sellaite (magnesium difluoride) / DFT-PBE / CBM effective mass 0.53 m₀
silver gallium ditelluride (I$\bar{4}$2d) / DFT-PBEsol / polycrystalline shear modulus in the Voigt-Reuss-Hill approximation 18.11 GPa / E$_{Hill}$ 48.38 GPa / elastic stiffness constant C$_{11}$ 65.73 GPa / elastic stiffness constant C$_{12}$ 41.69 GPa / elastic stiffness constant C$_{13}$ 41.50 GPa
AlMo (Cmmm) / DFT-PBEsol / volume 14.9 Å^3/atom
AlNbCP (P3m1) / DFT-PBEsol / B$_0$ 138 GPa
ordered Al$_{0.25}$Ga$_{0.75}$P (I$\bar{4}$2m) / PET-OMat-S (machine-learned potential) / volume 20.9 Å^3/atom
gallium monoarsenide, (001)-plane biaxial strain: -3%, cell clamped out of plane / PET-MAD-S 1.6 (machine-learned potential) / E$_{strained}$ − E$_{unstrained}$ 19.89 meV per atom / direction-averaged in-plane stress σ$_{ip}$ (positive for tension) -4.971 GPa
GaAlPSb (Pmm2) / DFT-PBEsol / lowest zone-centre optic mode frequency (negative when imaginary) 71.81 1/cm
AlB2-type hafnium diboride, -1.6% strain applied along the [0001] axis / DFT-PBEsol / a 3.137 Å / c 3.393 Å / density ρ 11.49 g/cc / mean NN distance 2.035 Å / shortest bond length from B to its first coordination sphere 1.811 Å / d$_{max}$ from B to its first coordination shell 1.811 Å [measured: unstrained HfB2 (P6/mmm): density = 11.01 g/cm³; unstrained HfB2 (ZrB2 type, hexagonal, P6/mmm): a = 3.141, c = 3.47 Å (X-ray diffraction)]
B27-titanium monoboride / PET-OMAD-S (machine-learned potential) / volume 10.4 Å^3/atom [measured: volume = 10.67 Å³/atom (diffraction)]
ordered RuGe$_{0.5}$Si$_{0.5}$ (P4/mmm) / PET-OMat-S (machine-learned potential) (remark: without LO-TO splitting) / maximum zone-center phonon frequency (no LO-TO splitting) 399 1/cm
Pd (Fm-3m), +1.5% biaxial strain in the (001) plane / DFT-r2SCAN / ρ$_{ph}$(300 K) in the ab plane 9.730 micro-ohm cm / phonon-limited resistivity along the c axis at 300 K 10.20 micro-ohm cm / e-ph coupling constant 0.415 / average distance an electron travels between collisions at 300 K 7.413 nm [measured: unstrained Pd (Fm-3m): resistivity = 10.8 μΩ cm (bulk value), resistivity = 11 μΩ cm (bulk)]
ordered AlP$_{0.5}$Sb$_{0.5}$ (P$\bar{4}$m2), -1.2% strain applied along the [110] axis / DFT-PBEsol (remark: without LO-TO splitting) / maximum zone-center phonon frequency (no LO-TO splitting) 386 1/cm